Computed values

δ-tungsten mononitride by PET-OMAD-S (machine-learned potential) (remark: without LO-TO splitting) -> highest-frequency Γ mode without LO–TO splitting 469 cm⁻¹
PdIrGe (P63/mmc) by PET-MAD-S 1.6 (machine-learned potential) -> E_form -0.07 eV atom⁻¹
monoclinic Ge₂SiN₄ (Cc), -3% [010] uniaxial strain by LDA -> electron effective mass m* 0.34 m₀
rhombohedral AgBiSe2 (R-3m), +1.5% uniaxial strain along [0001] by PBE -> lattice parameter along the a axis 4.178 Å, cell length c 20.16 Å, ρ 7.761 g cm⁻³, average nearest-neighbour interatomic distance 2.918 Å, shortest center-to-vertex distance in the Ag coordination polyhedron 2.895 Å, first-shell Ag bond distance (max.) 2.895 Å; vs measured: unstrained AgBiSe2 (P-3m1): density 7.95 g/cm³ (300 K, X-ray density); unstrained AgBiSe2 (R-3m): a = 4.165, c = 19.793 Å (diffraction)
NbP (I41md), +0.5% biaxial strain in the (001) plane by PBEsol -> V/N 15.6 Å3/atom
cubic CuSe (copper(II) selenide) (Fm-3m) by PBE -> density of states within about 0.2 eV of the Fermi energy 0.500 states/eV per atom, mean magnitude of the group velocity on the Fermi surface 8.487 10⁵ m/s
InAlO3 (P63/mmc) by GW (G0W0 from PBEsol) -> calculated band gap E_g 4.10 eV
tetragonal Ca₂SnPCl₃ (P4/mmm) by PBEsol -> V/N 26.1 Å3/atom
orthorhombic In₅P₂As₂Sb (Imm2) by PET-MAD-S 1.6 (machine-learned potential) (remark: without LO-TO splitting) -> highest-frequency Γ mode without LO–TO splitting 305 cm⁻¹
rhombohedral InGaAl₃As₅ (R3m), (0001) plane strained biaxially by +1.5%, remaining dimensions unchanged by r²SCAN -> calculated band gap E_g 0.63 eV
hexagonal MoSn₂ (P6₂22) by PBE -> bulk elastic modulus 117 GPa
Sb4TeSe (P-3m1) by SevenNet-0 (machine-learned potential) -> V/N 31.2 Å3/atom
perovskite-type rubidium niobate (Amm2) by LDA -> V/N 12.9 Å3/atom; vs measured: volume 13.63 Å³/atom (300 K, diffraction)
2H-tungsten diselenide, (0001) plane strained biaxially by +2.4%, remaining dimensions unchanged by PBE+D3(BJ) -> wavenumber of the lowest-lying optical phonon at the Brillouin zone centre (negative if imaginary) 23.00 cm⁻¹
TiVGe4 (F222) by r²SCAN -> V/N 15.1 Å3/atom
monoclinic Cd₃Te₃O₁₀ (P2₁) by r²SCAN+D4 (remark: doubtful: it includes the strain energy of another functional's geometry) -> E_form -1.27 eV atom⁻¹
tetragonal Cu₂CdGeSe₄ (copper cadmium germanium selenide) (I-42m) by PBE -> E_form -0.34 eV atom⁻¹
cubic BN (boron nitride) (Fm-3m) by GW (G0W0 from PBE) -> calculated band gap E_g 1.66 eV; vs measured: BN (hexagonal layered, P63/mmc): band gap 6.08 eV (two-photon excitation spectroscopy)
tetragonal KAg₂SbTe₄ (I-42m) by HSE06@PBE -> calculated direct band gap 0.861 eV
cubic YPb₃ (Pm-3m) by PBE -> V/N 29.7 Å3/atom; vs measured: volume 28.05 Å³/atom (diffraction)
triclinic Sr₂CrN₃ (P-1), at 12 GPa by MS2 -> V/N 14.1 Å3/atom; vs measured: Sr2CrN3 (P-1) at ambient pressure: volume 15.60 Å³/atom (173 K, diffraction)
tetragonal K₂SnGeCl₆ (P4/mmm) by PET-MAD-S 1.6 (machine-learned potential) -> wavenumber of the lowest-lying optical phonon at the Brillouin zone centre (negative if imaginary) -145.8 cm⁻¹
InGaScAlS6 (Cm) by PBE -> ρ 3.578 g cm⁻³, average nearest-neighbour interatomic distance 2.393 Å, lattice parameter along the a axis 16.82 Å, unit-cell parameter b 3.706 Å, cell length c 7.012 Å, interaxial angle β in the conventional cell 107.6 degrees
rhombohedral Cs₂HfCl₃I₃ (R3m) by PBEsol0 -> calculated band gap E_g 4.19 eV